First-principles data

According to optB86b-vdW, the (010) surface plane of Ni-Ag-In compound NiAgIn₂ (Imm2, No. 44) (10.8-Å-thick slab) has a calculated band gap E_g of 0.00 eV.

According to HSE06, Tl₅Br₄I (I4/mmm, No. 139) has a calculated band gap E_g of 2.46 eV.

At the rVV10 level, Li substituting for In (site 1 of 2) in gamma-InSe (R3m) (12.5% Li) shows a calculated ε(lowest unoccupied) − ε(highest occupied) of 0.141 eV.

According to LDA, YBO₂Se (Cmc2₁, No. 36) (remark: doubtful: it includes the strain energy of another functional's geometry) has a heat of formation of -2.69 eV/atom.

According to optB88-vdW, a 2D sheet of FeMoO₄Cl (P4/nmm, No. 129) (N = 2 layers) (remark: not the ground state) has an E_vac − E_CBM of 7.11 eV.

At the PBEsol level, the (110) surface plane of Nb-V-Co compound NbVCo₂ (P4/mmm, No. 123) (5.9-Å-thick slab) shows a mean nearest-neighbour (NN) spacing of 2.403 Å, a film thickness measured between the outermost atomic centers of 4.138 Å and a closest atom–atom distance of 2.253 Å.

In experiments on KSmS2 (R-3m), a = 4.107, c = 21.76 Å (α-NaFeO2 type, X-ray diffraction). At the PBEsol level, potassium samarium sulfide (KSmS₂) (R3̄m, No. 166) shows an a of 4.108 Å, a c-axis lattice parameter of 21.57 Å, a mass per unit volume of 4.008 g cm⁻³, a mean nearest-neighbour (NN) spacing of 2.887 Å and a closest atom–atom distance of 2.785 Å.

According to r2SCAN, a neutral Ti vacancy defect (site 1 of 2) in hafnium titanium silicide (HfTi₃Si₄) (Pmc2₁, No. 26) (32-atom supercell) has an average outward displacement of the defect's nearest neighbors of -0.056 Å and a maximum host-atom displacement Δr_max of 0.117 Å.

At the HSE06 level, the Sr-Mg-Au-Al compound SrMg₂Au₄Al (R3̄m, No. 166) (remark: doubtful: it includes the strain energy of another functional's geometry) shows a heat of formation of -0.55 eV/atom.

At the mBEEF level, the (100) surface plane of vanadium hafnium tantalum carbide (VHfTaC₃) (I4mm, No. 107) (9.4-Å-thick slab) (remark: doubtful: it includes the strain energy of another functional's geometry) shows a specific surface energy of 2.98 J/m2.

As measured, MgCo3C (Pm-3m) has a = 3.802 Å (powder X-ray diffraction). At the PBEsol level, antiperovskite MgCo₃C shows an a of 3.728 Å.

At the PBEsol level, Cu2Ru3O8 (C2/m) (remark: doubtful) shows a Voigt–Reuss–Hill shear modulus of 50.91 GPa, a VRH-averaged elastic modulus E of 137.5 GPa, a Poisson's ratio (Hill) of 0.350, a longitudinal acoustic velocity (polycrystalline average) of 5.730 km s⁻¹, a shear sound speed (polycrystalline) of 2.749 km s⁻¹ and a Debye temperature from elastic wave velocities of 419.1 K.

At the HSE03 level, a neutral Ir interstitial in Sr3NiIrO6 (R-3c) (44-atom cell) shows a calculated largest energy gap near the Fermi level of 1.396 eV, a calculated ε(lowest unoccupied) − ε(highest occupied) of 0.119 eV, a net spin magnetic moment per cell of 11 μ_B and a largest local spin magnetic moment μ_spin of 1.724 μ_B.

According to LDA, a Ga atom occupying an Al lattice site (next to 3 As and 1 P) in Al₆PAs₅ (C222, No. 21) (1 out of 12) has a calculated largest energy gap near the Fermi level of 1.325 eV and a calculated ε(lowest unoccupied) − ε(highest occupied) of 1.325 eV.

At the PBEsol level, the (112̄0) surface plane of Ni-Ag-Cu compound NiAgCu₅ (R3m, No. 160) (3.9-Å-thick slab) shows an electron work function of 4.52 eV.

At the PBEsol level, Ir substituting for Ru in TaRuRh2 (P4/mmm) (1 in 8) shows an electronic DOS in a window of about ±0.4 eV centered on the Fermi energy of 0.739 states/eV per atom.